{"formula": "ZrTaMo2S8", "sg": "#187", "case": "selenium substitutional on sulfur (SeS) (site 1 of 4), 1/32 substitution", "xc": "vdW-DF-C09", "density of electronic states g(E) within roughly 0.4 eV on either side of the Fermi level [states/eV per atom]": 0.278}
{"formula": "YPd9In2", "sg": "#123", "xc": "HSE06", "density of electronic states g(E) within roughly 0.4 eV on either side of the Fermi level [states/eV per atom]": 0.446}
{"formula": "Fe5Si3", "sg": "P63/mcm", "case": "Ir substituting for Si, 1 in 12", "xc": "r2SCAN+rVV10", "remark": "doubtful: the cells may differ in a second way, such as a distortion that only some of them made, so their differences needn't come from the stated change", "density of electronic states g(E) within roughly 0.4 eV on either side of the Fermi level [states/eV per atom]": 0.590, "spin polarization around the Fermi energy [%]": -49.39, "net magnetic moment of the simulation cell (spin only) [μB]": 41.72, "largest local magnetic moment (spin contribution) [μB]": 2.941}
{"formula": "Y2Re3NiSi4", "sg": "#115", "xc": "r2SCAN", "density of electronic states g(E) within roughly 0.4 eV on either side of the Fermi level [states/eV per atom]": 0.580}
{"formula": "La3Zn8In3", "sg": "C2/m", "xc": "r2SCAN+SOC", "density of electronic states g(E) within roughly 0.4 eV on either side of the Fermi level [states/eV per atom]": 0.483}
{"formula": "Ba2AgAuSb2", "sg": "#187", "xc": "HSEsol", "density of electronic states g(E) within roughly 0.4 eV on either side of the Fermi level [states/eV per atom]": 0.041}
{"formula": "SrMg2Ag9", "sg": "C2/m", "xc": "LDA", "density of electronic states g(E) within roughly 0.4 eV on either side of the Fermi level [states/eV per atom]": 0.328}
{"formula": "Zr2V3Al", "sg": "#166", "case": "neutral vanadium vacancy (Vac_{V}), cell size N_atoms = 24", "xc": "PBEsol", "density of electronic states g(E) within roughly 0.4 eV on either side of the Fermi level [states/eV per atom]": 1.353}
{"formula": "Sc3FeIn3Ge2", "sg": "#157", "case": "neutral scandium on the germanium site (ScGe), cell size N_atoms = 27", "xc": "LDA", "density of electronic states g(E) within roughly 0.4 eV on either side of the Fermi level [states/eV per atom]": 0.781}
{"formula": "Mg2Pd8Zn", "sg": "#123", "xc": "r2SCAN", "density of electronic states g(E) within roughly 0.4 eV on either side of the Fermi level [states/eV per atom]": 0.683}
{"formula": "TiWN2", "sg": "#156", "case": "neutral nitrogen vacancy (VN) (next to 4 W), cell size N_atoms = 32", "xc": "v2-sregTM", "density of electronic states g(E) within roughly 0.4 eV on either side of the Fermi level [states/eV per atom]": 0.504}
{"formula": "CuIrCl6", "sg": "#12", "xc": "optB88-vdW", "density of electronic states g(E) within roughly 0.4 eV on either side of the Fermi level [states/eV per atom]": 0.832, "spin polarization around the Fermi energy [%]": -6.47, "largest local magnetic moment (spin contribution) [μB]": 0.227}
{"formula": "Zr8C2SO", "sg": "#12", "xc": "PBEsol", "density of electronic states g(E) within roughly 0.4 eV on either side of the Fermi level [states/eV per atom]": 0.768, "Γ-point frequency of the computational cell's topmost phonon branch [1/cm]": 555.9, "mixing energy relative to Zr4CO and Zr4CS in the P2/m structure [meV atom⁻¹]": 31.01}
{"formula": "Cr6FeCoB4", "sg": "#38", "xc": "TASK", "density of electronic states g(E) within roughly 0.4 eV on either side of the Fermi level [states/eV per atom]": 0.663}
{"formula": "BaCaPt2Ga2", "sg": "#164", "case": "neutral calcium vacancy (VCa), cell size N_atoms = 24", "xc": "PBEsol", "density of electronic states g(E) within roughly 0.4 eV on either side of the Fermi level [states/eV per atom]": 0.577}
{"formula": "L12 TiPt3", "sg": "#221", "xc": "HISS", "density of electronic states g(E) within roughly 0.4 eV on either side of the Fermi level [states/eV per atom]": 0.320}
{"formula": "Nb14ZnSn", "sg": "P4/mmm", "case": "neutral Nb vacancy (site 5 of 5), 32-atom cell", "xc": "optPBE-vdW", "density of electronic states g(E) within roughly 0.4 eV on either side of the Fermi level [states/eV per atom]": 1.066}
{"formula": "SrMgPdAg", "sg": "#160", "case": "platinum substitutional on palladium (PtPd), 1/8 substitution", "xc": "LDA", "density of electronic states g(E) within roughly 0.4 eV on either side of the Fermi level [states/eV per atom]": 0.381}
{"formula": "L12-ordered CoPt3", "xc": "WC", "density of electronic states g(E) within roughly 0.4 eV on either side of the Fermi level [states/eV per atom]": 1.315, "spin polarization around the Fermi energy [%]": -43.59, "largest local magnetic moment (spin contribution) [μB]": 1.895, "observed": "ordered moment = 1.64 μB (for Co, polarized neutron diffraction)"}
{"formula": "Au3In5Sn", "sg": "P3m1", "case": "neutral In vacancy (site 4 of 5), 36-atom cell", "xc": "optB88-vdW", "density of electronic states g(E) within roughly 0.4 eV on either side of the Fermi level [states/eV per atom]": 0.366}
{"formula": "La6Co6Ni6As11P", "sg": "C222", "xc": "HSE06", "density of electronic states g(E) within roughly 0.4 eV on either side of the Fermi level [states/eV per atom]": 0.359}
{"formula": "Co16Ni2P9", "sg": "#1", "case": "two solute atoms far from each other", "xc": "optB88-vdW", "density of electronic states g(E) within roughly 0.4 eV on either side of the Fermi level [states/eV per atom]": 0.912, "spin polarization around the Fermi energy [%]": -39.36, "net magnetic moment of the simulation cell (spin only) [μB]": 7.029, "largest local magnetic moment (spin contribution) [μB]": 0.948}
{"formula": "Pd9GaSn2", "sg": "#123", "case": "zinc substitutional on palladium (ZnPd) (site 4 of 4), dopant: Zn, 11.1%", "xc": "optB88-vdW", "density of electronic states g(E) within roughly 0.4 eV on either side of the Fermi level [states/eV per atom]": 0.327}
{"formula": "rock-salt titanium monocarbide", "sg": "#225", "case": "selenium substitutional on carbon (SeC), 1/27 substitution", "xc": "r2SCAN-L", "density of electronic states g(E) within roughly 0.4 eV on either side of the Fermi level [states/eV per atom]": 0.186}
{"formula": "Li4Pt3Si", "sg": "#155", "case": "germanium substitutional on silicon (GeSi), 1/4 substitution", "xc": "PBEsol", "density of electronic states g(E) within roughly 0.4 eV on either side of the Fermi level [states/eV per atom]": 0.258}
{"formula": "Ca2AuCuP2", "sg": "#187", "case": "neutral gold on the calcium site (AuCa), cell size N_atoms = 24", "xc": "LDA", "remark": "doubtful: the average over energy may be far from the value at the Fermi level itself, and can even change the other way", "density of electronic states g(E) within roughly 0.4 eV on either side of the Fermi level [states/eV per atom]": 0.133}
{"formula": "YbOs2", "sg": "P63/mmc", "xc": "r2SCAN", "remark": "doubtful", "density of electronic states g(E) within roughly 0.4 eV on either side of the Fermi level [states/eV per atom]": 2.958}
{"formula": "Yb4Rh7Sb6", "sg": "#229", "case": "gold substitutional on rhodium (AuRh) (6-fold site), 1/14 substitution", "xc": "r2SCAN+rVV10", "density of electronic states g(E) within roughly 0.4 eV on either side of the Fermi level [states/eV per atom]": 3.781}
{"formula": "SrPdGe3", "sg": "I4mm", "case": "neutral Xe interstitial, 25-atom cell", "xc": "PBEsol", "density of electronic states g(E) within roughly 0.4 eV on either side of the Fermi level [states/eV per atom]": 0.308}
{"formula": "RhCo2Al4", "sg": "R-3m", "case": "neutral Al interstitial, 28-atom cell", "xc": "BEEF-vdW", "density of electronic states g(E) within roughly 0.4 eV on either side of the Fermi level [states/eV per atom]": 0.404}
{"formula": "Ag", "sg": "Im-3m", "xc": "r2SCAN-L", "density of electronic states g(E) within roughly 0.4 eV on either side of the Fermi level [states/eV per atom]": 0.277}
{"formula": "Sr2Ni3", "sg": "#64", "xc": "LDA", "density of electronic states g(E) within roughly 0.4 eV on either side of the Fermi level [states/eV per atom]": 0.757}